W3ReS8 [P-6m2], at 1.5 GPa
functional: PBE+D3(BJ)
mean density of states in a window of roughly ±0.4 eV centred on EF: 0.246 states/eV per atom

InS (indium monosulfide) [R3m], constrained to the InSe lattice
functional: HSE06@PBE
calculated lowest direct band-gap energy E_dir: 0.877 eV
measured: unstrained InS (Pnnm): smallest direct gap = 2.44 eV (single crystal, 300 K, optical measurements)

Ge2C [Fd-3m]
functional: hybrid DFT (HSE06)
calculated VBM–CBM gap: 0.00 eV

Co (cobalt) [Fm-3m], spin polarisation off
functional: RPBE
N(EF): 2.292 states/eV per atom
average vF: 3.064 10⁵ m/s
energy relative to the ferromagnetically initialized state: 243.4 meV per Co atom

Ga2AlN3 (gallium aluminum nitride) [Cm], +4.5% (100) biaxial strain, out-of-plane dimension fixed
functional: MACE-MPA-0 (machine-learned potential)
energy difference ΔE with respect to the unstrained lattice: 53.16 meV atom⁻¹
average of the two in-plane principal stresses (tension taken as positive): 15.43 GPa

AgBiPI [R3m]
functional: DFT-LDA
remark: doubtful
modulus of rigidity (Hill average): 13.88 GPa
polycrystalline Young's modulus (Hill): 38.55 GPa
elastic stiffness constant C11: 85.99 GPa
elastic stiffness constant C12: 48.36 GPa
elastic stiffness constant C13: 46.91 GPa
elastic stiffness constant C33: 66.41 GPa

ordered Ge0.2Si0.8 [Cm], +1% (100) biaxial strain
functional: DFT (PBE)
energy difference ΔE with respect to the unstrained lattice: 2.415 meV atom⁻¹
average of the two in-plane principal stresses (tension taken as positive): 1.821 GPa

PtPd3Si4 (platinum palladium silicide) [P4mm]
functional: DFT (PBE)
lattice constant a: 3.404 Å
c: 10.06 Å
D_calc: 8.928 g/cc
mean nearest-neighbour distance: 2.466 Å

ordered GaSe0.5S0.5 [R3m]
functional: DFT-LDA
lowest Γ-point phonon frequency excluding acoustic modes (imaginary reported as negative): 65.21 cm⁻¹

TaTi2PdSi4 [Pmmm], at 5 GPa
functional: DFT (PBEsol)
mean density of states in a window of roughly ±0.2 eV centred on EF: 0.677 states/eV per atom

GaAlN2 [P3m1]
functional: DFT (PBEsol)
calculated lowest direct band-gap energy E_dir: 2.683 eV

tetragonal zirconium oxysulfide [P4/nmm], uniaxial strain ∥ [110]: -3%
functional: PET-OMAD-S (machine-learned potential)
lowest Γ-point phonon frequency excluding acoustic modes (imaginary reported as negative): 160.6 cm⁻¹

Pb3Ru2S7 (lead ruthenium sulfide) [C2/m], 1 GPa
functional: DFT-LDA
mean density of states in a window of roughly ±0.4 eV centred on EF: 0.498 states/eV per atom

Ag2MnGeS4 [I-42m]
functional: DFT (PBEsol)
remark: not the ground state
net magnetization: 0.62 μB per atom

WMo2N3 [Cmc21], +1.5% biaxial strain in the (001) plane, other dimensions held
functional: DFT (r2SCAN)
mean density of states in a window of roughly ±0.4 eV centred on EF: 0.461 states/eV per atom
energy difference ΔE with respect to the unstrained lattice: 10.82 meV atom⁻¹
average of the two in-plane principal stresses (tension taken as positive): 11.55 GPa

KScO2 [R-3m], +3% uniaxial strain along [1-100]
functional: PET-MAD-S 1.6 (machine-learned potential)
energy difference ΔE with respect to the unstrained lattice: 7.519 meV atom⁻¹
uniaxial stress (+ tensile, − compressive): 5.749 GPa

AlPO4 [I-4]
functional: DFT (PBE)
V/N: 16.0 A^3/atom
measured: volume = 12.94 Å³/atom (diffraction)

ordered Si0.5Ge0.5 [R-3m], uniaxial strain ∥ [11-20]: +1%
functional: DFT (PBEsol)
V/N: 21.6 A^3/atom

ordered Al0.5In0.5 [P4/mmm]
functional: DFT (PBE)
mean density of states in a window of roughly ±0.2 eV centred on EF: 0.435 states/eV per atom
average vF: 14.46 10⁵ m/s

VSnS2Se2 [P3m1], -1.6% (0001) biaxial strain
functional: DFT-LDA
net magnetization: 0.17 μB per atom

1T-chromium disulfide
functional: rev-vdW-DF2
remark: doubtful: the cells may be in different spin or electronic states, so their differences needn't come from the stated change
E − E(R-3m): -49.11 meV atom⁻¹

CoAl2O4 [Fd-3m]
functional: MACE-MPA-0 (machine-learned potential)
V/N: 9.8 A^3/atom

h-boron nitride [P6_3/mmc], uniaxial strain ∥ [0001]: +2%
functional: rev-vdW-DF2
calculated VBM–CBM gap: 3.59 eV
measured: unstrained BN (P63/mmc): optical gap = 5.96 eV (luminescence excitation)

ordered Mg2BiBr0.5Cl0.5 [P2/m]
functional: DFT (r2SCAN)
remark: doubtful: the cells may differ in a second way, such as a distortion that only some of them made, so their differences needn't come from the stated change
harmonic mean of the directional hole effective masses: 0.169 m_0